Compound; Symmetry; Case; Theory; Remark; Result; observed
CdFePt2; P4/mmm; -; WC; doubtful: it includes the strain energy of another functional's geometry; formation energy -0.28 eV per atom; -
Ga2MgSe4; P-42m; -; hybrid DFT (HSE06); -; "density 4.450 g/cm³; mean distance to the nearest neighbour 2.453 Å; lattice constant a 5.491 Å; lattice constant c 5.936 Å; mean distance from the Mg site to its 4 nearest neighbours 2.570 Å"; -
MgTe; P3m1; -; DFT (r2SCAN); -; volume 33.8 Å³ per atom; MgTe (P63mc): volume 33.00 Å³/atom (diffraction)
ordered Cd0.2Zn0.8S0.4Te0.6; R3m; -0.8% biaxial strain in the (10-10) plane; DFT-PBEsol; -; calculated smallest direct gap 0.385 eV; -
Mo2N3V; R32; -; PBEsol+DMFT; -; "largest lasting moment of a d shell in the paramagnet 0.183 μB; largest instantaneous moment of a d shell 1.709 μB; mass enhancement of the quasiparticles 1.181"; -
AsB3In2P4; R3m; -; PET-OMat-S (machine-learned potential); without LO-TO splitting; highest zone-center phonon 774 cm⁻¹; -
AlIn2Ti2Zr; I4/mmm; -; PET-OMat-S (machine-learned potential); -; volume 19.3 Å³ per atom; -
F6FeMg; R-3; +2.4% biaxial strain in the (0001) plane, other dimensions held; hybrid DFT (HSE06); -; magnetic moment 0.50 μB per atom; -
Sr2GaNbO6; I4/m; -; DFT (LDA); -; formation energy -3.14 eV per atom; -
HfSe5Sn2Te; Cm; -; rVV10; -; "density of states within about 0.2 eV of the Fermi level 0.304 states/eV per atom; shear modulus (Hill average) 12.43 GPa; Young's modulus (Hill average) 32.89 GPa; Poisson's ratio (Hill average) 0.323"; -
BaNa2Y; P4/mmm; -; DFT (r2SCAN); -; calculated band gap 0.00 eV; -
CuPt2Y; P4/mmm; -; MS2; -; "density of states within about 0.2 eV of the Fermi level 0.163 states/eV per atom; mean Fermi velocity 6.540 10⁵ m/s"; -
AgAl3Co2; P4/mmm; -; HISS; -; bulk modulus 147 GPa; -
Ag2CdSiSe4; I-42m; -; DFT-PBEsol; without LO-TO splitting; highest zone-center phonon 399 cm⁻¹; -
ordered Ga0.25Al0.75P0.25As0.75; Cm; -1.5% biaxial strain in the (010) plane; r2SCAN+D3(BJ); -; static dielectric constant 10.4; -
ordered PbSnSeTe0.5S0.5; Cm; +1.6% uniaxial strain along [010], other dimensions held; hybrid DFT (HSE06); -; "calculated smallest direct gap 0.653 eV; energy relative to the unstrained cell 1.843 meV/atom; uniaxial stress, positive in tension 1.231 GPa"; -